Calculated properties

1. KZnCO3F (P-6m2, No. 187), in the unit cell of KCdCO3F: r2SCAN+rVV10 (remark: doubtful) directional harmonic mean hole mass ⟨1/m_h*⟩⁻¹ 2.638 m_e
2. wurtzite InSb (P63mc), +1.6% biaxial strain in the (0001) plane, other dimensions held: DFT-PBE lowest optical phonon frequency at Γ (imaginary shown as negative) 30.85 1/cm
3. lithium niobium fluoride (LiNbF6) (R-3, No. 148): DFT-PBEsol calculated E_g 5.49 eV
4. trigonal Se: SevenNet-l3i5 (machine-learned potential) (remark: doubtful: it relaxed to a cell whose proportions differ from the given one's by over 8%) volume 34.8 Å³ per atom; vs observed: volume 27.26 Å³/atom (diffraction)
5. iridium molybdenum oxide (IrMoO5) (Amm2, No. 38), +1.6% biaxial strain parallel to (001), zero out-of-plane strain: DFT-PBEsol mean nearest-neighbor separation 1.905 Å, minimum distance from O to its nearest neighbors 1.781 Å, distance from oxygen to the furthest atom in its first coordination sphere 2.044 Å
6. hafnium tin selenide (HfSn3Se8) (Pm-3m, No. 221), under 4 GPa: DFT-PBEsol electronic DOS in a window of about ±0.4 eV centered on the Fermi energy 0.686 states/eV per atom
7. nickel bromide (NiBr2), isolated sheet, in the unit cell of NiCl2: TPSS EA 4.92 eV
8. indium gallium aluminum arsenide (In4GaAlAs6) (P3m1, No. 156): PET-OMAD-S (machine-learned potential) volume 26.4 Å³ per atom
9. intermetallic CoPtCu (P3m1, No. 156), +4.5% (0001) biaxial strain: DFT-PBEsol electronic DOS in a window of about ±0.2 eV centered on the Fermi energy 1.127 states/eV per atom, average Fermi velocity 3.012 10⁵ m/s, spin polarization near the Fermi level -64.60 %, highest spin magnetic moment among all atomic sites 1.843 μ_B
10. hafnium titanium vanadium nitride (HfTi3VN5) (R3m, No. 160): DFT (r2SCAN) (remark: doubtful: it includes the strain energy of another functional's geometry) formation enthalpy -1.79 eV atom⁻¹
11. magnesium zinc oxide (MgZn2O3) (P6_3mc, No. 186): DFT-PBEsol electron effective mass m* 0.21 m_e
12. indium aluminum gallium oxide (In2AlGaO6) (R3, No. 146), +2.25% [1-100]/[0001] shear strain: GLLB-SC electron effective mass m* 0.29 m_e
13. silver iron chromium fluoride (AgFeCrF6) (P4_2nm, No. 102): PBE+U net spin moment 0.78 μB per atom
14. rocksalt RbBr, +3% (110) biaxial strain: DFT-PBE (remark: without LO-TO splitting) top zone-centre optical mode 76 1/cm; vs observed: RbBr (Fm-3m): highest zone-centre phonon 88 cm⁻¹ (film, far-infrared transmission)
15. Cr4OS3Br4 (Pmm2, No. 25): DFT (LDA) formation enthalpy -1.04 eV atom⁻¹
16. AuAsZr2O6 (P4/mmm): DFT-PBEsol crystallographic density D_x 6.961 g/cm^3, mean nearest-neighbor separation 2.175 Å, lattice constant a 3.973 Å, c 8.319 Å, avg. NN distance at the As site (12 neighbors) 2.632 Å
17. calcium tin oxide (CaSn3O4), isolated sheet, +2% equibiaxial in-plane strain: HSE06@PBE (remark: doubtful) valence band maximum below the vacuum level 5.68 eV
18. Sn2GeSi (C2/m), +4.5% biaxial strain in the (100) plane: PET-MAD-S 1.6 (machine-learned potential) E_strain 39.24 meV/atom, average in-plane stress (σ_xx + σ_yy)/2 (tensile > 0) 4.664 GPa
19. Hg5S3Se2 (R3m): MACE-MPA-0 (machine-learned potential) elastic stiffness constant C44 11.52 GPa, ν_VRH 0.358, isotropic aggregate V_P 2.914 km/s, polycrystalline shear wave velocity 1.369 km/s, θ_D from elastic constants 149.9 K
20. WMo3S8 (Pmm2), +1% biaxial strain in the (010) plane: MACE-MPA-0+D3(BJ) (machine-learned potential) E_strain 3.859 meV/atom, average in-plane stress (σ_xx + σ_yy)/2 (tensile > 0) 3.373 GPa
21. intermetallic Co5Cu (P-3m1, No. 164): RPBE electronic DOS in a window of about ±0.2 eV centered on the Fermi energy 1.033 states/eV per atom, spin polarization near the Fermi level -69.33 %, highest spin magnetic moment among all atomic sites 1.735 μ_B
22. In6Al2N7As (Cm), +3.38% shear strain between [001] and [010]: DFT-PBE mean nearest-neighbor separation 2.097 Å, minimum distance from As to its nearest neighbors 2.500 Å, distance from arsenic to the furthest atom in its first coordination sphere 2.569 Å
23. chalcopyrite CuInSe2 (I-42d), -3% uniaxial strain along [001]: revPBE+D3 volume 24.7 Å³ per atom; vs observed: unstrained CuInSe2 (I-42d): volume 24.24 Å³/atom (diffraction)
24. argutite (GeO2), initial symmetry Pnnm: MACE-MPA-0 (machine-learned potential) volume 9.7 Å³ per atom; vs observed: volume 9.26 Å³/atom (diffraction)